tetragonal ordered Ga0.8Al0.2N (space group I-4m2) | PBE | calculated density: 5.411 g/cm^3 | mean NN distance: 1.950 Å | lattice parameter a: 3.198 Å | c lattice constant: 22.56 Å | average nearest-neighbor distance at the 4-coordinate N site: 1.957 Å
hexagonal CuK5S3 (space group P-62m) | r²SCAN | calculated density: 2.067 g/cm^3 | mean NN distance: 2.775 Å | lattice parameter a: 8.350 Å | c lattice constant: 4.726 Å | average nearest-neighbor distance at the 3-coordinate Cu site: 2.294 Å
alpha-Al2ZnS4 | PBEsol | calculated density: 3.313 g/cm^3 | mean NN distance: 2.343 Å | lattice parameter a: 9.976 Å | average nearest-neighbor distance at the 6-coordinate Al site: 2.406 Å; vs measured: density = 3.3 g/cm³ (spinel), a = 9.988 Å (spinel, low-temperature form)
TiSn3O6 (space group P4/mmm) | PBEsol | calculated density: 6.566 g/cm^3 | mean NN distance: 2.120 Å | lattice parameter a: 3.993 Å | c lattice constant: 7.930 Å | avg. 1NN shell distance (Sn site): 2.657 Å
cubic TiSrO3 (space group Pm-3m), +2% biaxial strain in the (001) plane | PBE | calculated density: 4.840 g/cm^3 | mean NN distance: 2.143 Å | minimum distance from Sr to its nearest neighbors: 2.799 Å | maximum first-shell bond length around strontium: 2.843 Å | (001) out-of-plane strain: -1.162 %; vs measured: unstrained TiSrO3 (isometric, Pm-3m): density = 5.13 g/cm³ (single crystal)
defect chalcopyrite HgGa2S4 (space group I-4) | PBEsol | calculated density: 4.939 g/cm^3 | mean NN distance: 2.340 Å | lattice parameter a: 5.530 Å | c lattice constant: 10.30 Å | average nearest-neighbor distance at the 4-coordinate Hg site: 2.543 Å; vs measured: density = 4.95 g/cm³ (chalcopyrite type), a = 5.507, c = 10.23 Å (tetragonal)
TaVC2 (space group P4/mmm) | PBEsol | calculated density: 10.60 g/cm^3 | mean NN distance: 2.153 Å | lattice parameter a: 3.052 Å | c lattice constant: 4.305 Å | average nearest-neighbor distance at the 6-coordinate C site: 2.156 Å
delafossite InAgO2 | PBEsol | calculated density: 7.213 g/cm^3 | mean NN distance: 2.090 Å | lattice parameter a: 3.286 Å | c lattice constant: 18.82 Å | average nearest-neighbor distance at the 2-coordinate Ag site: 2.059 Å; vs measured: a = 3.276, c = 18.875 Å (3-layer polytype, powder X-ray diffraction)
tetragonal FeZnSe2 (space group P-4m2) | rev-vdW-DF2 (remark: not the ground state) | calculated density: 5.334 g/cm^3 | mean NN distance: 2.499 Å | lattice parameter a: 3.981 Å | c lattice constant: 5.483 Å | average nearest-neighbor distance at the 8-coordinate Zn site: 2.657 Å
trigonal WTl8SSe6 (space group P3m1) | rVV10 | calculated density: 7.768 g/cm^3 | mean NN distance: 2.772 Å | lattice parameter a: 4.126 Å | c lattice constant: 33.70 Å | avg. 1NN shell distance (Tl site): 2.910 Å
orthorhombic Mg3Ag2LiY3 (space group Amm2) | r²SCAN | calculated density: 4.279 g/cm^3 | mean NN distance: 2.920 Å | lattice parameter a: 4.984 Å | lattice parameter b: 12.01 Å | c lattice constant: 7.291 Å | average nearest-neighbor distance at the 8-coordinate Li site: 3.089 Å
tetragonal TiSnHf2O8 (space group I-42m) | r²SCAN | calculated density: 8.314 g/cm^3 | mean NN distance: 1.971 Å | lattice parameter a: 4.999 Å | c lattice constant: 10.41 Å | average nearest-neighbor distance at the 8-coordinate Sn site: 2.190 Å
PbSiO3 (space group Pm-3m) | PBEsol | calculated density: 9.238 g/cm^3 | mean NN distance: 2.007 Å | lattice parameter a: 3.707 Å | average nearest-neighbor distance at the 6-coordinate Si site: 1.853 Å; vs measured: PbSiO3 (P2/c): density = 6.49 g/cm³ (crystalline)
antiperovskite InSc3N (space group Pm-3m), -4.5% biaxial strain in the (001) plane | PBEsol | calculated density: 5.447 g/cm^3 | mean NN distance: 2.314 Å | minimum distance from In to its nearest neighbors: 2.982 Å | maximum first-shell bond length around indium: 3.091 Å | (001) out-of-plane strain: 2.331 %
L12 TiPt3 (space group Pm-3m) | PBE | calculated density: 17.11 g/cm^3 | mean NN distance: 2.791 Å | lattice parameter a: 3.946 Å | average nearest-neighbor distance at the 12-coordinate Pt site: 2.791 Å; vs measured: a = 3.898 Å (L1_2, 298 K)
hexagonal Nb2TaCr3C6 (space group P-6) | PBEsol | calculated density: 7.771 g/cm^3 | mean NN distance: 1.969 Å | lattice parameter a: 5.076 Å | c lattice constant: 5.697 Å | avg. 1NN shell distance (Cr site): 1.974 Å
monoclinic BiK2SbS4 (space group C2/m) | PBEsol | calculated density: 4.288 g/cm^3 | mean NN distance: 2.873 Å | lattice parameter a: 14.86 Å | lattice parameter b: 4.047 Å | c lattice constant: 7.007 Å | β angle of the conventional unit cell: 99.03 degrees
tetragonal ordered Na0.5Li0.5ScSe2 (space group P4/mmm) | PBE | calculated density: 4.279 g/cm^3 | mean NN distance: 2.691 Å | lattice parameter a: 5.606 Å | c lattice constant: 5.381 Å | average nearest-neighbor distance at the 6-coordinate Se site: 2.765 Å
Sn5C4Ge (space group R3m) | rev-vdW-DF2 | calculated density: 6.452 g/cm^3 | mean NN distance: 2.246 Å | lattice parameter a: 3.669 Å | c lattice constant: 47.30 Å | avg. 1NN shell distance (Sn site): 2.225 Å
tetragonal Hf3SrO6 (space group P4/mmm) | PBEsol | calculated density: 8.893 g/cm^3 | mean NN distance: 2.186 Å | lattice parameter a: 4.064 Å | c lattice constant: 8.128 Å | avg. 1NN shell distance (Hf site): 2.428 Å
tetragonal Al4CuRh (space group P4/mmm) | PBEsol | calculated density: 4.646 g/cm^3 | mean NN distance: 2.521 Å | lattice parameter a: 4.245 Å | c lattice constant: 5.442 Å | average nearest-neighbor distance at the 10-coordinate Rh site: 2.561 Å
monoclinic H4MgO2BrCl (space group Cm) | PBE | calculated density: 2.193 g/cm^3 | mean NN distance: 1.398 Å | lattice parameter a: 8.322 Å | lattice parameter b: 8.663 Å | c lattice constant: 3.837 Å | β angle of the conventional unit cell: 105.9 degrees
trigonal ZnS (space group P3m1) | PBE+D3(BJ) | calculated density: 3.119 g/cm^3 | mean NN distance: 2.229 Å | lattice parameter a: 3.857 Å | c lattice constant: 4.026 Å | shortest Zn nearest-neighbor distance: 2.229 Å; vs measured: ZnS (phase not stated): density = 4.09 g/cm³ (298 K, CVD)
trigonal Mg3S2Se (space group P3m1) | LDA | calculated density: 2.606 g/cm^3 | mean NN distance: 2.439 Å | lattice parameter a: 4.016 Å | c lattice constant: 9.853 Å | average nearest-neighbor distance at the 4-coordinate Mg site: 2.462 Å
Ga3InO6 (space group Cm) | PBEsol (remark: doubtful) | calculated density: 6.374 g/cm^3 | mean NN distance: 1.918 Å | lattice parameter a: 11.37 Å | lattice parameter b: 3.101 Å | c lattice constant: 6.449 Å | β angle of the conventional unit cell: 105.8 degrees
SnGeTe2 (space group P21/m) | rev-vdW-DF2 | calculated density: 6.156 g/cm^3 | mean NN distance: 2.974 Å | lattice parameter a: 4.468 Å | lattice parameter b: 4.348 Å | c lattice constant: 12.40 Å | β angle of the conventional unit cell: 90.12 degrees
antiperovskite InLa3N (space group Pm-3m), -3% biaxial strain in the (001) plane | r²SCAN | calculated density: 6.975 g/cm^3 | mean NN distance: 2.723 Å | minimum distance from In to its nearest neighbors: 3.524 Å | maximum first-shell bond length around indium: 3.612 Å | (001) out-of-plane strain: 1.771 %; vs measured: unstrained InLa3N (cubic, Pm-3m): density = 6.821 g/cm³ (calculated from X-ray lattice parameter)
rock salt CrN | PBEsol (remark: not the ground state) | calculated density: 6.585 g/cm^3 | mean NN distance: 2.027 Å | lattice parameter a: 4.053 Å | average nearest-neighbor distance at the 6-coordinate Cr site: 2.027 Å; vs measured: density = 6.12 g/cm³ (fcc), a = 4.14 Å (fcc metal lattice, 298 K)
tetragonal Nb2InCsO7 (space group P4/mmm) | PBEsol | calculated density: 5.472 g/cm^3 | mean NN distance: 2.090 Å | lattice parameter a: 3.840 Å | c lattice constant: 11.23 Å | average nearest-neighbor distance at the 12-coordinate In site: 2.639 Å
hexagonal Ga2CuAgO4 (space group P-6m2) | PBEsol | calculated density: 6.816 g/cm^3 | mean NN distance: 1.948 Å | lattice parameter a: 2.978 Å | c lattice constant: 11.89 Å | average nearest-neighbor distance at the 2-coordinate Ag site: 2.084 Å
hexagonal NbS2 (space group P6_3/mmc) | PBE+D3(BJ) | calculated density: 4.805 g/cm^3 | mean NN distance: 2.464 Å | lattice parameter a: 3.300 Å | c lattice constant: 11.51 Å | average nearest-neighbor distance at the 3-coordinate S site: 2.464 Å; vs measured: density = 4.41 g/cm³ (hexagonal), a = 3.31, c = 11.89 Å (hexagonal, two-layer)
Pb2GeSiO8 (space group C2/m) | PBE | calculated density: 7.644 g/cm^3 | mean NN distance: 1.896 Å | lattice parameter a: 9.411 Å | lattice parameter b: 6.240 Å | c lattice constant: 4.759 Å | β angle of the conventional unit cell: 91.35 degrees